| Compound | Space group | Case | observed | Theory | Calculated band gap [eV] |
|---|---|---|---|---|---|
| Ru2W3C2N3 | P-6m2, No. 187 | - | - | HSE06 | 0.0 |
| FeNi3Al4 | P4/mmm | +1.2% biaxial strain in the (100) plane | - | LDA | 0.0 |
| Sc4S4TeSe | Imm2, No. 44 | - | - | HISS | 2.8 |
| TiPd2 | Immm, No. 71 | - | - | TM | 0.0 |
| SrCaSb | I4/mmm | - | - | PBEsol | 0.0 |
| T′-phase La2CuO4 | - | (100) biaxial strain, ε∥ = -2.25%, ε⊥ = 0 | - | HISS | 0.0 |
| Cs2KAlCl6 | Fm-3m, No. 225 | - | - | HSE06 | 6.1 |
| KSbTe2 | R3m | - | - | PBEsol+D3(BJ) | 0.6 |
| CsNdSe2 | R-3m, No. 166 | - | - | r²SCAN0 | 3.7 |
| LuScIn2N4 | R-3m | - | - | WC | 1.6 |
| LiHg2BSe4 | I-4 | +1.5% biaxial strain in the (001) plane | - | WC | 0.7 |
| ZrMoZn4 | F-43m, No. 216 | (111) plane strained biaxially by +1% | - | HSE06 | 0.0 |
| wurtzite ZnO | P63mc | -0.5% uniaxial strain along [1-100] | unstrained ZnO (wurtzite, P63mc): band gap = 3.2 eV | HSE06 | 2.4 |
| TaIrNiZn | I-4m2, No. 119 | - | - | HSE06 | 0.0 |
| VClBr3 | Pmn2_1, No. 31 | at 4 GPa | - | LDA+U | 0.8 |
| HfPt2Ga | P6_3/mmc, No. 194 | fixed TiPt2Ga cell | - | HSE06 | 0.0 |
| AlB2-type HfB2 | P6/mmm | +2.25% biaxial strain in the (10-10) plane | unstrained HfB2 (P6/mmm): band gap = 0 eV (a metal, no gap) | HSE06 | 0.0 |
| Li2HgBr4 | I-42m | at 1 GPa | - | HSE06 | 3.4 |
| LuSi2NbO8 | I-4m2, No. 119 | - | - | sX-LDA | 4.2 |
| YIn3 | I4/mmm, No. 139 | - | YIn3 (Pm-3m): band gap = 0 eV (a metal, no gap) | HSEsol | 0.0 |
| Hf8TeSeS2 | Imm2, No. 44 | - | - | r²SCAN | 0.0 |
| CuYTe2 | I-42d, No. 122 | - | CuYTe2 (low-temperature trigonal, P-3m1): band gap = 0.6 eV (ceramic) | HSE06 | 2.1 |
| L12 ZrAl3 | Pm-3m, No. 221 | at 6 GPa | ZrAl3 (tetragonal, I4/mmm) at ambient pressure: band gap = 0 eV (a metal, no gap) | HISS | 0.0 |
| Zr2VIn | P4/mmm, No. 123 | - | - | HSE06 | 0.0 |
| NiO2 | P6_3mc, No. 186 | (0001) plane strained biaxially by -0.75% | - | TASK | 1.4 |
| Hf2Ge | I4/mcm | -3% biaxial strain in the (001) plane, other dimensions held | unstrained Hf2Ge (I4/mcm): band gap = 0 eV (metallic, no gap) | HISS | 0.0 |
| Ti6GaSn2 | P-62m, No. 189 | - | - | r²SCAN+SOC | 0.0 |
| MgIn2SnO6 | R3, No. 146 | uniaxial [1-100] strain of +1% | - | OFR2 | 1.9 |
| γ-CuTi-type TiAg | - | uniaxial [110] strain of +1.6% | - | LDA | 0.0 |
| AgSrAs | P4/nmm, No. 129 | - | - | SOGGA | 0.0 |
| NaAgYInI6 | R3 | +1% biaxial strain in the (0001) plane | - | r²SCAN | 2.7 |
| MnCuZn6 | P4/mmm, No. 123 | - | - | PBEsol+DMFT | 0.0 |